First-principles data

[DFT-PBEsol] orthorhombic LuNbO4 (Cmmm): calculated energy band gap = 2.2 eV
[DFT-PBE] rhombohedral PdAu2In3 (R3m), +1.5% (0001) biaxial strain: length of lattice vector a = 4.675 Å, lattice parameter c = 22.18 Å, calculated density = 10.03 g cm⁻³, mean nearest-neighbour distance = 2.767 Å, minimum distance from In to its nearest neighbors = 2.719 Å, distance from indium to the furthest atom in its first coordination sphere = 3.524 Å
[DFT-PBE] monoclinic Na3Ag2Cl5 (C2/m), +1.5% strain applied along the [001] axis: length of lattice vector a = 13.12 Å, lattice parameter b = 4.007 Å, lattice parameter c = 9.938 Å, calculated density = 3.385 g cm⁻³, mean nearest-neighbour distance = 2.819 Å, minimum distance from Ag to its nearest neighbors = 2.817 Å
[rSCAN] CuAu-ordered Ga0.5Al0.5As, -0.5% (001) biaxial strain: V/N = 23 Å³ per atom
[DFT-PBEsol] cubic ordered Al0.25Ga0.75N (P-43m), using the Sc3AlN4 cell parameters (remark: doubtful): mean high-frequency relative permittivity = 7.112, static refractive index n(0) averaged over directions = 2.667
[MEAM (force field)] monoclinic MnCo3 (C2/m): V/N = 11 Å³ per atom
[DFT-PBEsol] TiNbCN (R3m): in-plane ρ0 × λ (⊥ c) = 7.168 10⁻¹⁶ Ω m², bulk resistivity × MFP, c direction = 12.58 10⁻¹⁶ Ω m²
[DFT-PBE] Cd2Zn3Se2Te3 (Cm): electron effective mass m* = 0.06 m₀
[r2SCAN+rVV10] monoclinic ordered W0.5Mo0.5Te2 (Cc) (remark: doubtful): electron effective mass m* = 0.49 m₀
[GFN1-xTB (tight binding)] GeSi6C7 (R3m), at 6 GPa: calculated energy band gap = 0.0 eV
[DFT-PBE] TaWMo2 (P2/m), +1% biaxial strain in the (001) plane: length of lattice vector a = 2.814 Å, lattice parameter b = 4.550 Å, lattice parameter c = 5.272 Å, calculated density = 13.91 g cm⁻³, mean nearest-neighbour distance = 2.755 Å, minimum distance from W to its nearest neighbors = 2.758 Å
[PBE+D3(BJ)] tetragonal CuAlO2 (I4mm), 8 GPa: V/N = 11 Å³ per atom [expt.: CuAlO2 (R-3m) at ambient pressure: volume 10.04 Å³/atom (diffraction)]
[rev-vdW-DF2] trigonal Ge2As2Te5 (P-3m1), 6 GPa: relative change in volume ΔV/V0 = -9.721 %
[MACE-MPA-0+D3(BJ) (machine-learned potential)] orthorhombic SbSeBr (Pnma): E_form = -0.6 eV atom⁻¹
[DFT-r2SCAN] rock-salt LuS (Fm-3m): V/N = 19 Å³ per atom [expt.: volume 18.85 Å³/atom (diffraction)]
[DFT (LDA)] tetragonal Pb2TiSnO6 (P4mm): hole conductivity effective mass (directional harmonic mean) = 0.566 m₀